## MoW2S3Se3, isolated sheet
HSE06 results
calculated min. direct gap: 2.182 eV

## ZnSO4 in F-43m, under 3 GPa
vdW-DF-cx results
calculated min. direct gap: 4.593 eV

## ScPb2BiO6 in Fm-3m, lattice parameters set to ScPb2SbO6 values
HSE06 results
calculated min. direct gap: 3.732 eV

## MoTe2, isolated sheet
PW91 results
calculated min. direct gap: 1.058 eV

## Mg2ZnO3 in I4/mmm, +1.6% biaxial strain in the (001) plane
GW (G0W0 from PBE) results
calculated min. direct gap: 5.178 eV

## trigonal Mg3As2
r2SCANh results
calculated min. direct gap: 2.113 eV
measured: Mg3As2 (cubic, Ia-3): band gap 2.6 eV

## ZnAl2S2Se2 in Cmm2
HSEsol results
calculated min. direct gap: 3.122 eV

## CaSrTi2O6 in P4/mmm
PBEsol results
calculated min. direct gap: 2.096 eV

## Sc2YAlN4 in Cm
B3LYP results
calculated min. direct gap: 2.918 eV

## SiC in R-3m, under uniaxial strain of -1.6% in the [11-20] direction
HSE06@PBE results
calculated min. direct gap: 2.620 eV
measured: unstrained SiC (cubic, F-43m): smallest direct gap 6.0 eV (300 K)

## Rb2Se3 in Cmc21, -1.5% uniaxial strain along [010]
RPBE results
calculated min. direct gap: 0.898 eV

## Al2AsSb in R3m, +2.4% shear strain between [0001] and [1-100]
HSE06@PBE results
calculated min. direct gap: 1.067 eV

## wurtzite AlSb, (0001)-plane biaxial strain: +1.5%
PBE0 results
calculated min. direct gap: 1.989 eV
measured: unstrained AlSb (F-43m): smallest direct gap 2.2 eV (Gamma-point gap)

## Y2GeSiO7 in Cm
PBE0@PBE results
calculated min. direct gap: 7.128 eV

## InGaAlN3 in Cm
PBEsol results
calculated min. direct gap: 1.250 eV

## CuGaW2O8 in P2, +1.5% biaxial strain parallel to (100), zero out-of-plane strain
PBEsol results
calculated min. direct gap: 0.541 eV

## rutile MgF2 in P42/mnm, +1% biaxial strain in the (001) plane, other dimensions held
GW (G0W0 from PBE) results
calculated min. direct gap: 11.24 eV
measured: unstrained MgF2 (P42/mnm): band gap 12.0 eV

## wurtzite AlP, (0001)-plane biaxial strain: -1%
GW (G0W0 from PBE) results
calculated min. direct gap: 3.489 eV
measured: unstrained AlP (cubic, F-43m): smallest direct gap 3.6 eV (4.2 K, at Γ point)

## 2H-ZnS
LDA results
calculated min. direct gap: 2.228 eV
measured: band gap 3.91 eV (2H, 2 K, gap at Gamma)

## monoclinic ZrO2
HSE06@PBE results
calculated min. direct gap: 5.636 eV
measured: smallest direct gap 5.3 eV (monoclinic, electron energy loss spectroscopy)

## gamma-GaSe in R3m, (0001)-plane biaxial strain: +1%
HSEsol results
remark: doubtful: the step to a band edge, which was taken from another method's bands, may not hold here
calculated min. direct gap: 1.155 eV
measured: unstrained GaSe (R3m): band gap 2.1 eV (Photoluminescence)

## Sn4S5Se3 in Cm
PBE results
calculated min. direct gap: 0.570 eV
measured: SnS1.25Se0.75 (alloy, P-3m1): optical gap 1.71 eV (300 K, piezoreflectance)

## SnSSe in P-3m1, +1.5% biaxial strain parallel to (0001), zero out-of-plane strain
HSE06@PBE results
calculated min. direct gap: 1.668 eV

## Sc4In3N7 in C2/m
r2SCAN results
calculated min. direct gap: 2.049 eV

## NaH2OCl in Cmcm, under 3 GPa
PBEsol results
calculated min. direct gap: 5.439 eV

## Ba4GaTaO8 in C2/m, under uniaxial strain of +2.4% in the [100] direction
HSE06@PBE results
calculated min. direct gap: 5.006 eV

## GaAlN2O8 in C2, (001)-plane biaxial strain: +1.6%
PBE+D3(BJ) results
calculated min. direct gap: 4.198 eV

## ScAlN2 in C2/m, under uniaxial strain of -3% in the [001] direction, other dimensions fixed
HSE06 results
calculated min. direct gap: 2.753 eV

## Hf3Zr3Ti2O16 in C2, +1% biaxial strain in the (010) plane
PBE0 results
calculated min. direct gap: 5.867 eV

## Mg4PBr5 in P-62m
PBE results
calculated min. direct gap: 2.053 eV

## HfGe3O8 in P-42m
GW (G0W0 from PBE) results
calculated min. direct gap: 3.359 eV

## CdZnH4 in Cmmm, on the lattice of MgZnH4
RPBE results
calculated min. direct gap: 1.856 eV